NpCl3 [P63/m], +1.5% uniaxial strain along [0001] | HSE | maximum site-projected spin moment: 3.950 μ_B
Sc₂Te₃ [Fddd], under biaxial strain of +0.5% in the (100) plane | GGA-PBEsol | V/N: 28.8 Å3/atom [experiment: unstrained Sc2Te3 (Fddd): volume = 29.41 Å³/atom (298 K, diffraction)]
V₅Ir [Cmmm] | BEEF-vdW | V/N: 13.5 Å3/atom
NbSn₂S₆ [C2/m], [001] axis strained uniaxially by -3% | r2SCAN+D3(BJ) | cell parameter a: 13.47 Å | lattice constant b: 3.563 Å | length of lattice vector c: 8.445 Å | ρ: 4.383 g/cm³ | average nearest-neighbor distance: 2.504 Å | minimum first-shell distance around Nb: 2.468 Å